DFT results

Compound  Space group  Functional  Remark  Compression modulus [GPa]  measured
Mn3ZnF8  P-42m  PET-OMat-S (machine-learned potential)  -  87  -
cubic perovskite PbSnO3  Pm-3m  LAK  -  170  -
HfSi5N8  Pm  MACE-MPA-0 (machine-learned potential)  -  205  -
Sr2SnMnO6  P-3m1  PBEsol  not the ground state  72  -
SrSnHf2O6  P4/mmm  MACE-MPA-0 (machine-learned potential)  -  167  -
Ag4SbAs  P4mm  PET-MAD-S 1.6 (machine-learned potential)  -  72  -
HgGa2S4  P-42m  PBE  -  43  HgGa2S4 (I-4): bulk modulus 48.4 GPa (powder, high-pressure XRD in methanol-ethanol)
rock-salt BaTe  -  LDA  -  37  bulk modulus 29.4 GPa (high-pressure x-ray diffraction)
Sr2ZrTiO6  Amm2  rigid-ion Morse (force field)  doubtful  175  -
GaAlPN  Pmm2  PET-OMat-S (machine-learned potential)  -  111  -
CdHgSeTe  P3m1  PBE  -  39  -
SnSi7C8  P3m1  SevenNet-0 (machine-learned potential)  -  192  -